| Compound | Space group | Case | experiment | Method | Result |
|---|---|---|---|---|---|
| rhombohedral AuBa$_2$P | No. 160 | - | - | hybrid DFT (HSE06) | calculated smallest direct gap 1.285 eV |
| monoclinic Zn$_2$Ba$_4$Sb$_3$P | No. 8 | - | - | hybrid DFT (HSE06) | calculated smallest direct gap 1.073 eV |
| trigonal ZrCs$_2$F$_6$ | No. 164 | - | - | mBEEF | calculated smallest direct gap 7.663 eV |
| Ag2SiTeO6 | R3 | - | - | DFT-LDA | calculated smallest direct gap 0.620 eV |
| AlIn3AsSb3 | Pmm2 | - | - | hybrid DFT (HSE06) | calculated smallest direct gap 0.478 eV |
| Tl3TeBr | C2/m | - | - | hybrid DFT (HSE06) | calculated smallest direct gap 1.281 eV |
| monoclinic Sn$_2$Cd$_2$AsP$_2$Sb | No. 5 | - | - | DFT (r2SCAN) | calculated smallest direct gap 0.252 eV |
| Hg2Zn3S4Se | R3m | - | - | r2SCAN+SOC | calculated smallest direct gap 0.704 eV |
| trigonal Cd$_3$Mg$_3$Se$_2$Te$_4$ | No. 156 | (0001) in-plane biaxial strain of +0.5% | - | RS-DDH | calculated smallest direct gap 1.979 eV |
| tetragonal TlAg$_2$PO$_4$ | No. 121 | - | - | HSEsol | calculated smallest direct gap 3.301 eV; hole mass (harmonic mean over directions) 1.326 m_e; elastic constant C11 89.54 GPa; elastic constant C12 104.7 GPa; elastic constant C13 68.19 GPa; elastic constant C33 72.89 GPa |
| rhombohedral C$_5$N$_4$ | No. 161 | pressurized to 1.5 GPa | - | LC-ωPBE | calculated smallest direct gap 13.29 eV |
| LiO | P-62m | - | LiO (P63/mmc): optical gap = 3.0 eV (powder, 295 K, UV/Vis diffuse reflectance) | hybrid DFT (HSE06) | calculated smallest direct gap 4.995 eV |